Calculated properties

Calculations on GaZr2 (I4/mcm, no. 140) with optB88-vdW yield an E_form of -0.46 eV per atom. Experiment gives it a formation enthalpy of -160 kJ/mol (give or take 0.022, by direct synthesis calorimetry).

Calculations on chalcopyrite ZnGeAs2 (I-42d) with r²SCAN+rVV10 yield an E_form of -0.21 eV per atom. In experiments on it, the formation enthalpy is -73.2 kJ/mol.